DFT results

[WC] SnAu4Mg (F-43m, cubic): near-Fermi-level density of states (DOS, window half-width ≈ 0.2 eV) = 0.357 states/eV per atom
[GGA-PBEsol] KSe (P63/mmc): highest zone-center phonon frequency of the computed cell = 252.4 1/cm
[GGA-PBEsol] ordered BeMg0.5Hg0.5Se2 (I-4, tetragonal): static relative permittivity = 10.9
[r²SCAN] RbCl2F (P4/mmm, tetragonal) (remark: doubtful: two programs disagree under PBEsol): static relative permittivity = 27.3
[r²SCAN] SrBa2B2O6 (C2/m, monoclinic): electron effective mass = 0.65 m₀
[GGA-PBEsol] InLiP (P-3m1, trigonal): elastic constant C13 = 26.99 GPa, elastic constant C33 = 100.4 GPa, elastic constant C44 = 30.78 GPa, polycrystalline Poisson's ratio ν (Hill average) = 0.231, longitudinal acoustic velocity (polycrystalline average) = 4.808 km/s, speed of sound (shear waves, polycrystal) = 2.843 km/s
[GGA-PBEsol] BiMgAu (R-3m, rhombohedral): Debye temperature from elastic constants = 155.6 K
[GGA-PBEsol] SnSr2F8 (C2/m, monoclinic): Voigt–Reuss–Hill shear modulus = 21.03 GPa, Hill Young's modulus EH = 56.17 GPa, polycrystalline Poisson's ratio ν (Hill average) = 0.335, longitudinal acoustic velocity (polycrystalline average) = 4.450 km/s, speed of sound (shear waves, polycrystal) = 2.215 km/s
[LDA (VWN)] Sr2Sc2InGa (Imma): near-Fermi-level density of states (DOS, window half-width ≈ 0.4 eV) = 0.774 states/eV per atom
[HSE] CoTa2 (I4/mcm, tetragonal), -2% isotropic strain within the (110) plane: calculated band-gap energy = 0.00 eV; vs experiment: unstrained CoTa2 (C16, I4/mcm): band gap = 0 eV (a metal, no gap)
[r2SCAN+D3(BJ)] NaScBi2O6 (R3): enthalpy of formation = -1.94 eV per atom
[r²SCAN] CuZrY4 (P4/mmm, tetragonal): volume = 27.4 Å^3/atom
[r2SCAN+D3(BJ)] germanium monohydride (GeH) (R-3m, rhombohedral): volume = 16.4 Å^3/atom
[LDA] 1T-tantalum disulfide: lowest q = 0 optical phonon frequency ν_opt (minus sign if imaginary) = 232.1 1/cm
[M05-2X] CdMgS2 (P4/mmm): calculated lowest direct bandgap = 5.043 eV
[HSE] BaIn2 (Imma), +0.75% biaxial strain in the (001) plane: volume = 32.9 Å^3/atom
[PET-OMat-S (machine-learned potential)] zinc silicate-III (Pnma, orthorhombic), +0.5% isotropic strain within the (010) plane: volume = 13.0 Å^3/atom; vs experiment: unstrained Zn2SiO4 (R-3): volume = 12.46 Å³/atom (diffraction)
[SCAN+rVV10] Sn3TiC4 (R3m, rhombohedral): volume = 15.3 Å^3/atom
[SevenNet-0+D3(BJ) (machine-learned potential)] NaSbOCl4 (C2/m, monoclinic): enthalpy of formation = -1.23 eV per atom
[r²SCAN] Al2Ga2N3As (P3m1, trigonal), biaxially strained by +3% in the (0001) plane, cell otherwise fixed: average nearest-neighbour interatomic distance = 2.015 Å, min. As–1NN distance = 2.316 Å, d_max from As to its first coordination shell = 2.521 Å
[GGA-PBEsol] Zn4Cd2SOTe4 (C2, monoclinic): volume = 24.8 Å^3/atom
[r²SCAN] Ru3As7P5 (P1, triclinic): calculated band-gap energy = 0.89 eV
[r²SCAN] Bi2Ba2O2Te3 (C2/m, monoclinic), with the lattice vectors of Ba2Bi2O2Se3: static relative permittivity = 25.3
[r²SCAN] ordered CaAl0.5Ga0.5NbO5 (C2, monoclinic): calculated band-gap energy = 3.63 eV